Calculated properties

silica (SiO2) (space group P21/c), -0.75% isotropic strain within the (100) plane by Vashishta (force field) → atomic volume 14 Å3/atom; vs experiment: unstrained SiO2 (P3221): volume = 12.56 Å³/atom (298 K, diffraction)
Si2GeC (space group P-4m2) by GGA-PBEsol → atomic volume 15 Å3/atom